compound & space group & case & experiment & functional & remark & magnetic moment [μB/atom] \\
\hline
Mn$_2$Hg$_2$SeTe$_3$ & Cm & lattice parameters set to Zn$_2$Hg$_2$SeTe$_3$ values & - & DFT-HSE06 & - & 1.2 \\
Fe$_2$CoGe & F$\bar{4}$3m & (110) in-plane biaxial strain of -1% & unstrained Fe2CoGe (F-43m): saturation moment per atom 1.35 μB (polycrystal, 5 K, SQUID magnetometry at 5 T) & WC & - & 1.2 \\
CrPt$_3$ & I4/mmm & AFM stacking of FM (001) layers & CrPt3 (Cu3Au type, Pm-3m): saturation moment per atom 0.545 μB (0 K, ordered state) & DFT-PBEsol & - & 0.0 \\
Cr$_2$Au$_3$Cu & P4/mmm & - & - & DFT-r2SCAN & not the ground state & 1.4 \\